[revPBE] CuZr in Pm-3m, ε_[110] = +1%, uniaxial: calculated VBM–CBM gap = 0.00 eV
[DFT-PBEsol] MgGeZn4O6 in P3m1 (remark: doubtful: it includes the strain energy of another functional's geometry): enthalpy of formation = -1.58 eV per atom
[DFT-PBEsol] PdCoNi6 in R-3m, under 10 GPa: lattice constant a = 3.912 Å, cell length c = 19.23 Å, ρ = 10.12 g/cm³, average nearest-neighbor distance = 2.340 Å, distance from nickel to the closest atom in its first coordination shell = 2.307 Å, distance from Ni to its farthest first-shell neighbor = 2.885 Å
[PET-OMat-S (machine-learned potential)] ilmenite-type ZnSnO3 in R-3: volume per atom = 11.9 A^3/atom
[PET-MAD-S 1.6+D3(BJ) (machine-learned potential)] AlGaAs2 in Cm: energy relative to the Cm ordering = -1.121 meV per atom
[PET-OMat-S (machine-learned potential)] TaSi3C2Ge2 in Pm, ε = +1.6% along [100], all other strain components zero: total energy per atom referenced to zero strain = 2.939 meV per atom, uniaxial stress σ (positive in tension) = 3.889 GPa
[PET-OMat-S (machine-learned potential)] rutile cobalt fluoride: volume per atom = 12.1 A^3/atom; vs expt.: volume = 11.68 Å³/atom (293 K, diffraction)
[SevenNet-l3i5 (machine-learned potential)] Y2ScInN4 in R3m, under biaxial strain of -1.2% in the (0001) plane: volume per atom = 13.4 A^3/atom